Simulation summary

* Ba4SbAsO in I4mm, element: Ba: PBEsol, harmonic PBEsol frequency of the lowest zone-center optical mode (imaginary shown as negative) 39 1/cm, PBEsol maximum zone-center phonon frequency without the nonanalytic term 266 1/cm, minimum phonon wavenumber over wave vectors that double the unit cell (DFT-PBEsol, negative when imaginary) 19 1/cm, largest imaginary phonon frequency from PBEsol (shown as negative, 0 if none) 0 1/cm, PBEsol highest phonon frequency ω_max 357 1/cm, average phonon wavenumber in GGA-PBEsol 108 1/cm
* Sr2AuAs in Fm-3m, element: Sr: PBEsol, harmonic PBEsol frequency of the lowest zone-center optical mode (imaginary shown as negative) 63 1/cm, PBEsol maximum zone-center phonon frequency without the nonanalytic term 128 1/cm, minimum phonon wavenumber over wave vectors that double the unit cell (DFT-PBEsol, negative when imaginary) 38 1/cm, largest imaginary phonon frequency from PBEsol (shown as negative, 0 if none) 0 1/cm, PBEsol highest phonon frequency ω_max 161 1/cm, average phonon wavenumber in GGA-PBEsol 92 1/cm
* In2S3 in I41md, element: In: PBEsol, harmonic PBEsol frequency of the lowest zone-center optical mode (imaginary shown as negative) 38 1/cm, PBEsol maximum zone-center phonon frequency without the nonanalytic term 344 1/cm, minimum phonon wavenumber over wave vectors that double the unit cell (DFT-PBEsol, negative when imaginary) 15 1/cm, largest imaginary phonon frequency from PBEsol (shown as negative, 0 if none) 0 1/cm, PBEsol highest phonon frequency ω_max 360 1/cm, average phonon wavenumber in GGA-PBEsol 186 1/cm; vs measured: In2S3 (beta, I41/amd): highest zone-centre phonon 368 cm⁻¹ (300 K, Raman)
* tetragonal InS in P42/m, no. 84, element: In: PBEsol, harmonic PBEsol frequency of the lowest zone-center optical mode (imaginary shown as negative) 33 1/cm, PBEsol maximum zone-center phonon frequency without the nonanalytic term 331 1/cm, minimum phonon wavenumber over wave vectors that double the unit cell (DFT-PBEsol, negative when imaginary) 12 1/cm, largest imaginary phonon frequency from PBEsol (shown as negative, 0 if none) 0 1/cm, PBEsol highest phonon frequency ω_max 342 1/cm, average phonon wavenumber in GGA-PBEsol 167 1/cm; vs measured: InS (Pnnm): highest zone-centre phonon 317.6 cm⁻¹ (single crystal, 300 K, Raman scattering)